DFT results

Compound & Space group & Case & Method & Remark & Volume [Å³/atom] & observed \\
\hline
InGa5Al2Se8 & P3m1 & - & PBE+D3(BJ) & - & 25.0 & - \\
ScB$_{5}$P$_{6}$ & Amm2, orthorhombic & - & PBE+D3(BJ) & - & 15.5 & - \\
Sn$_{2}$Si$_{6}$C$_{7}$Ge & P3m1, trigonal & - & DFT-PBEsol & - & 12.7 & - \\
Al2PSb & R3m & -1% biaxial strain in the (0001) plane & DFT (LDA) & - & 23.6 & - \\
InSb & - & +2% [001] uniaxial strain & DFT-PBE & - & 36.3 & unstrained InSb (F-43m): volume 34.12 Å³/atom (diffraction) \\
HfZrNi$_{2}$Si$_{4}$ & Pm, monoclinic & (001) in-plane biaxial strain of -3% & DFT (LDA) & - & 13.3 & - \\
Ag$_{3}$Zn$_{3}$CdSn & Pmm2, orthorhombic & (100) in-plane biaxial strain of -1.6% & DFT-PBEsol & - & 17.8 & - \\
CrAlO$_{2}$Cl$_{2}$ & Pmm2, orthorhombic & - & rev-vdW-DF2 & - & 15.4 & - \\
B8 FeO & - & +4.5% [11$\bar{2}$0] uniaxial strain & PET-OMat-S (machine-learned potential) & doubtful: it relaxed to a cell whose proportions differ from the given one's by over 8% & 11.0 & unstrained FeO (R-3m): volume 10.04 Å³/atom (12 K, diffraction) \\
CoFe & Pm$\bar{3}$m, cubic & P = 6 GPa & DFT-r2SCAN & - & 11.2 & CoFe (Pm-3m) at ambient pressure: volume 11.66 Å³/atom (diffraction) \\
SnGe$_{3}$Se$_{3}$Te & Pm, monoclinic & - & rev-vdW-DF2 & - & 25.7 & - \\
Al$_{2}$NP & P3m1, trigonal & - & DFT-PBE & - & 15.2 & - \\